Calculated properties

compound, space group, system, method, heat of formation [eV/atom], observed
Cs2NiCl5, P4/mmm, -, r²SCANh, -1.63, -
Pd5SnSe2, I4/mmm, -, r²SCAN+rVV10, -0.42, -
Ba4Lu6O13, Iba2, -, r2SCAN meta-GGA, -3.45, -
Sr4BiNTe, I4mm, -, r²SCAN+rVV10, -1.34, -
V5P3, P63/mcm, -, r2SCAN meta-GGA, -0.85, -
Ag2MnGeS4, I-4, -, r2SCAN meta-GGA, -0.52, -
LaBi2O4Cl, P4/mmm, -, r²SCAN+rVV10, -2.24, -
ZrSnO4, Cmmm, -, r2SCAN meta-GGA, -2.77, -
Y4NCl5, C2/m, -, vdW-DF3-opt2, -2.13, -
Hf3Sn, Cmcm, no spin, r2SCAN meta-GGA, -0.25, -
half-Heusler MgPtSb, -, -, r2SCAN meta-GGA, -0.79, -
HgCd2Zn2Se5, I-4m2, -, r2SCAN meta-GGA, -0.68, -
Cu13Si2, P-1, -, r²SCAN+rVV10, -0.03, -
trigonal Te, P3121, -, r²SCAN+rVV10, 0.00, "Te (amorphous): formation enthalpy 2.7 kcal/mol, or 0.117 eV/atom (298 K, amorphous precipitate)"
MnCoP2, Pmc21, -, r2SCAN meta-GGA, -0.53, -
Pd8In2As, P4/mmm, -, r2SCAN meta-GGA, -0.51, -
MgTi3N4, R-3m, -, r2SCAN meta-GGA, -1.76, -
TiCrC2, R-3m, -, DFT (PBEsol), -0.43, -
scheelite-type CaMoO4, I41/a, -, r2SCAN meta-GGA, -2.75, "formation enthalpy -1541.4 kJ/mol (single crystal, 298 K)"
MgZr2N3, Pnma, -, r2SCAN meta-GGA, -1.74, -
HfNbInC, P-3m1, -, r2SCAN meta-GGA, -0.67, -
Ba3FeNb2O9, P-3m1, -, r²SCAN+U, -3.09, -
Na5UO5, C2/m, -, r2SCAN meta-GGA, -2.34, -
Pb2Bi2Se5, P-3m1, -, rev-vdW-DF2, -0.46, -
Fe3Si2O8, P21/c, -, r²SCAN+U, -2.28, -
Tb2MgSe4, Fd-3m, -, r2SCAN meta-GGA, -1.99, -
Li2YSi2, I4/mmm, -, r²SCAN+rVV10, -0.53, -
Ruddlesden-Popper Ba2PbO4, I4/mmm, -, B3LYP, -2.12, -
Na4SiO4, P-1, -, HSE06 hybrid DFT, -2.14, "formation enthalpy -2100 kJ/mol (298 K, Kubaschewski's thermochemical tables)"
Na2PdO2, Cmc21, -, HSE06+D3, -1.21, -
CeHf7O16, P1, -, HSE06 hybrid DFT, -3.57, -
ThAgSn2, I4/mmm, -, r2SCAN meta-GGA, -0.43, -